Calculated properties

crystal, symmetry, system, experiment, method, remark, result
Sc2Fe3Ga, P63/mmc, -, -, PET-OMat-S (machine-learned potential), without LO-TO splitting, highest optical phonon frequency at Γ 288 cm-1
CdSiN2, P-6m2, on the lattice of ZnSiN2, -, PBE, -, calculated E_gap 0.0 eV
MgZn2, C2/c, -, "MgZn2 (η', distorted Ni2In (B8_2) type, P21/m): density 4.34 g/cm³ (density from lattice constants, precipitate in Al-Zn-Mg alloy, electron diffraction)", PBE, -, density 5.050 g/cc; avg. NN distance r_NN 2.797 angstrom; lattice parameter a 8.511 angstrom; b-axis lattice constant 4.847 angstrom; unit cell dimension c 5.839 angstrom; conventional unit cell angle β 122.2 °
Hf2ZrMoC4, C2/m, -, -, PBE, -, D(E) averaged from about 0.2 eV below to about 0.2 eV above E_F 0.361 states/eV per atom
Hg2BiI, R3m, -, -, r²SCAN, doubtful: it includes the strain energy of another functional's geometry, formation energy per atom -0.1 eV atom⁻¹
Li2MnN2, P-3m1, -0.75% uniaxial strain along [1-100], -, r²SCAN, -, atomic volume 8 Å³/atom
zinc-blende ZnS, -, at 3 GPa, ZnS (F-43m) at ambient pressure: volume 19.09 Å³/atom (diffraction), PET-MAD-S 1.6 (machine-learned potential), -, atomic volume 19 Å³/atom
CaMnF4, I4/mcm, -1.2% biaxial strain in the (001) plane, -, PBE, without LO-TO splitting, highest optical phonon frequency at Γ 425 cm-1
Sr2CuO2I2, -, "sheet, -0.5% biaxial strain in its plane", -, PBE, -, E(ε) − E(0) 0.551 meV per atom
zinc-blende BP, -, +1.6% biaxial strain in the (001) plane, unstrained BP (F-43m): band gap 2.1 eV (indirect), PBE0@PBE, -, calculated E_gap 2.3 eV
Cd4Bi6ICl, C2, -, -, PW91, -, calculated E_g (direct) 0.527 eV
TaRu2Al, P4/mmm, -, -, LDA, -, minimum optical phonon frequency ω_min at the Γ point (imaginary modes negative) 139.4 cm-1
InVTe4, P2/m, +2.25% biaxial strain in the (001) plane, -, PBE+D3(BJ), -, net magnetization 0.1 Bohr magnetons per atom
LaMoSb3, Pbcm, -, -, SevenNet-l3i5 (machine-learned potential), -, bulk modulus K 68 GPa
Ga2Al4PAs5, P3m1, -, -, PBEsol, -, minimum optical phonon frequency ω_min at the Γ point (imaginary modes negative) 41.02 cm-1
In2BPSb2, P3m1, -, -, PBEsol+D3(BJ), -, formation energy per atom 0.3 eV atom⁻¹